Computed values

With DFT-PBEsol, we obtain for ordered Sn0.25Si0.25Ge0.5 in #6 a volume of 25 Å³/atom.

Calculations on titanium(IV) oxide(B) (+1.5% equibiaxial strain in (100)) with MACE-MPA-0 (machine-learned potential) yield a volume of 12 Å³/atom. Experiment gives unstrained TiO2 (P42/mnm) a volume of 10.41 Å³/atom (diffraction).

With GFN1-xTB (tight binding), we obtain for WMo2ReS8 in #25 (uniaxial strain ε = +2.4% along [010]) (remark: doubtful: it relaxed to a cell whose proportions differ from the given one's by over 8%) a volume of 18 Å³/atom.

With PET-OMat-S (machine-learned potential), we obtain for nitratine (nitrate of soda) in #167 (at 6 gigapascals) a volume of 11 Å³/atom. Experiment gives NaNO3 (R-3c) at ambient pressure a volume of 12.48 Å³/atom (293 K, diffraction).

Calculations on In2BAlN4 in #82 with PBEsol+D3 yield a volume of 11 Å³/atom.

With rVV10, we obtain for SrAlSiH in P3m1 a volume of 19 Å³/atom.

Calculations on rock-salt barium monoselenide with DFT-PBEsol yield a volume of 35 Å³/atom. Experimentally, BaSe (Fm-3m) has a volume of 35.94 Å³/atom (diffraction).

With DFT (LDA), we obtain for In2TeSe in R3m a volume of 30 Å³/atom.